First-principles data

1. RhIrO4 (rhodium iridium oxide) (No. 65), neutral Ir vacancy defect (VIr), relative to the pure elements, supercell of 24 atoms: MACE-MPA-0 (machine-learned potential) defect formation enthalpy ΔH_f 4.15 eV
2. As2 Ca4 Se1 (No. 187): GGA-PBEsol (remark: doubtful) conduction-band effective mass 0.18 mₑ
3. magnesium metagermanate ilmenite: PBE+D3 calculated band gap E_g 4.32 eV; vs experimental value: MgGeO3 (Pbca): optical gap 5.68 eV (polycrystal, 295 K, diffuse reflectance)
4. Cd3 O12 Se4 Zn1 (No. 2): GGA-PBEsol volume 13.0 Å³/atom
5. Bi1 Li1 Se1 Te1(100) surface (No. 31), 6.7 Å thick: HSE06@PBE calculated band gap E_g 1.07 eV
6. MoCu2Al (P4/mmm): LDA DOS within ~0.2 eV of E_F 0.310 states/eV per atom, average v_F 6.207 10⁵ m/s
7. antimony (Sb), (10-11)-oriented slab, thickness ~11 Å, Ge replacing the outermost Sb atoms: RPBE workfunction 4.21 eV
8. R-niobium pentoxide(110) surface, 11.0 Å thick: HSE06@PBE calculated minimum direct band gap 4.465 eV; vs experimental value: bulk Nb2O5 (orthorhombic T-phase, Pbam): band gap 3.42 eV (powder, UV-vis spectroscopy)
9. B1 S4 V1 (No. 82), substitutional Ge on the vanadium site (Ge_V), 1 out of 5: GGA-PBEsol net spin magnetization integrated over the cell 0.999 Bohr magnetons, highest spin magnetic moment among all atomic sites 0.054 Bohr magnetons
10. α-tin monoxide (No. 129), 2D slab, 2L: PBE+D3(BJ) calculated band gap E_g 1.03 eV; vs experimental value: SnO (P4/nmm): optical gap 4.2 eV (nanostructure, 1 layer, electron energy-loss onset)
11. Cd1 Hg1 S1 Se1 (No. 156), neutral Se on the Hg site (SeHg), calculated in a cell of 36 atoms: GGA-PBE average outward displacement of the defect's nearest neighbors 0.080 angstrom, maximum atomic displacement in the host lattice 0.111 angstrom
12. ordered Al0.75In0.25N (No. 215), substitutional Zn on the In site (ZnIn), 1 out of 4: SevenNet-l3i5 (machine-learned potential) ΔE_sub 0.44 eV
13. iridium ditelluride (IrTe2) (No. 164), substitutional Bi on the Te site (BiTe), 1 out of 18: PBE+D3(BJ) a-axis length 3.910 angstrom, c-axis lattice parameter 5.398 angstrom, doped-site bond distance d_avg, averaged over the 3 nearest neighbours 2.742 angstrom, change in cell volume per atom 0.359 %
14. ordered In1.5Al0.5O3 (No. 146): SevenNet-0 (machine-learned potential) formation energy -1.91 eV per atom
15. ordered Cs0.5K0.5F(110) surface (No. 123), 8.6 Å thick: HSE06@PBE ionisation energy 6.88 eV
16. RuIr, (110) film, about 8 Å thick ({100} on the underlying cubic axes), with Ag for the outermost Ir: GGA-PBEsol mean nearest-neighbour (NN) spacing 2.615 angstrom, thickness d from the bottommost to the topmost atom 6.077 angstrom, first-neighbor distance from a substitutional site to the film's host atoms 2.704 angstrom
17. HfZr2TiN2 (hafnium zirconium titanium nitride) (No. 38), (010) slab, 15.4 Å thick: PET-OMAD-S (machine-learned potential) surface energy per unit area 2.10 J/m2
18. Ga2AlAs3 (gallium aluminum arsenide) (No. 36), (010) slab, 10.4 Å thick: r²SCAN surface energy per unit area 0.62 J/m2
19. MnP-type NiSi (Pnma), (100) surface, 7.8 Å film: vdW-DF-C09 workfunction 4.81 eV; vs experimental value: NiSi (Pnma): work function 4.82 eV
20. ordered AlSe0.5S0.5 (No. 186), 2D slab, 2L: PBE+D3 (remark: doubtful) ionisation energy 5.76 eV
21. antifluorite rubidium sulfide, neutral Rb vacancy defect (VRb), calculated in a cell of 24 atoms: GGA-PBE net spin magnetization integrated over the cell 1 Bohr magnetons, highest spin magnetic moment among all atomic sites 0.076 Bohr magnetons
22. Sc2GaAlN4 (scandium gallium aluminum nitride) (No. 123), (110) slab, 8.7 Å thick: MACE-MPA-0 (machine-learned potential) surface energy per unit area 0.87 J/m2
23. C1 N1 Ti2 (No. 59), neutral C vacancy defect (VC), relative to the pure elements, supercell of 32 atoms: PET-MAD-S 1.6 (machine-learned potential) defect formation enthalpy ΔH_f 1.24 eV
24. ordered Si0.5Ge0.5 (No. 8), neutral Si vacancy defect (VSi) (site 5 of 5), in the germanium-rich limit, using a cell of 30 atoms: PET-OMat-S (machine-learned potential) defect formation enthalpy ΔH_f 3.09 eV